Computed values

Compound; Symmetry; Case; Theory; Atomic volume [Å³ per atom]; measured
Sn2Si; Imma; -; DFT (PBE); 31; -
CuIn5Se8; #216; -; DFT (PBEsol); 25; -
monoclinic InSe; #12; -; PBE+D3(BJ); 26; -
rock-salt SnTe; -; -; PBE+SOC; 33; volume = 31.45 Å³/atom (diffraction)
cubic perovskite RbNbO3; -; -; DFT (PBEsol); 13; RbNbO3 (P-1): volume = 17.24 Å³/atom (diffraction)
NbPtSi2; #11; under 6 GPa pressure; DFT (PBEsol); 15; -
Ga3P2Sb; #119; -; DFT (PBE); 24; -
Ga3PAs2; P63mc; -; DFT (PBEsol); 22; -